Crystal & Space group & Case & Theory & Remark & Result & experiment \\
\hline
NiO & Fm$\bar{3}$m & - & BLYP & without LO-TO splitting & top optical phonon 302 cm-1 & highest zone-centre phonon = 399 cm⁻¹ (at room temperature, by infrared reflectivity, on a single crystal) \\
GdPd$_3$ & Pm$\bar{3}$m & - & r²SCAN & - & cohesive energy 4.93 eV per atom & - \\
B27 FeB & - & - & AM05 & - & lattice constant a 5.287 Å; lattice constant b 2.938 Å; lattice constant c 3.952 Å & a = 5.501, b = 2.948, c = 4.06 Å (powder X-ray diffraction, on the paper's own axes) \\
Cs2PdSe8 & I41/acd & - & HSE06+D3 & - & volume 31.2 Å³/atom & - \\
FeSO4 & Pnma & - & r2SCAN+D3 & D3 may have made this false & spin moment of Fe 3.38 μB & FeSO4 (CrVO4 type, Cmcm): ordered moment = 4.1 μB (for Fe) \\
CuAl2-type FeGe$_2$ & - & - & vdW-DF-cx & - & lattice constant a 5.835 Å; lattice constant c 4.890 Å & a = 5.911, c = 4.951 Å (CuAl2 type) \\
PbCrO4 & P21/c & - & HSE06 & - & calculated least direct gap 3.19 eV & band gap = 2.3 eV (monazite, monoclinic P21/n, optical absorption) \\
chrysoberyl (BeAl$_2$O$_4$) & - & at the r2SCAN geometry & QSGW & - & calculated least direct gap 11.34 eV & band gap = 9.0 eV (chrysoberyl, single crystal) \\
Ca$_5$(BO$_3$)$_3$F & Cm & - & vdW-DF2 & - & lattice constant a 8.252 Å; lattice constant b 16.347 Å; lattice constant c 3.584 Å; cell angle β 100.70 degrees & a = 8.129, b = 16.051, c = 3.539 Å (diffraction structure determination, on the paper's own axes) \\
MgAl$_2$O$_4$ spinel & Fd$\bar{3}$m & at the r2SCAN geometry & PBE0 & - & calculated band gap 7.92 eV & - \\
KAg$_2$PS$_4$ & I$\bar{4}$2m & - & MS2 & - & lattice constant a 6.613 Å; lattice constant c 8.269 Å & a = 6.647, c = 8.169 Å (diffraction) \\
BaHo2CuO5 & Pnma & - & HSE06 & - & energy of formation -2.85 eV/atom & - \\
alpha-ZrSi & - & - & RPBE & - & lattice constant a 7.056 Å; lattice constant b 3.824 Å; lattice constant c 5.352 Å & a = 6.993, b = 3.784, c = 5.3 Å (powder, Debye-Scherrer XRD, on the paper's own axes) \\
Na$_2$Ga$_2$GeS$_6$ & Fdd2 & - & revTPSS & - & lattice constant a 12.642 Å; lattice constant b 22.613 Å; lattice constant c 7.402 Å & a = 12.405, b = 22.73, c = 7.274 Å (single crystal, 293 K, single-crystal X-ray diffraction, on the paper's own axes) \\
gillespite (BaFeSi$_4$O$_{10}$) & - & - & HSE06 & - & volume 14.5 Å³/atom & volume = 14.19 Å³/atom (diffraction) \\
nine-layer rhombohedral BaRuO$_3$ & - & - & MS2 & - & volume 13.7 Å³/atom & volume = 13.78 Å³/atom (diffraction) \\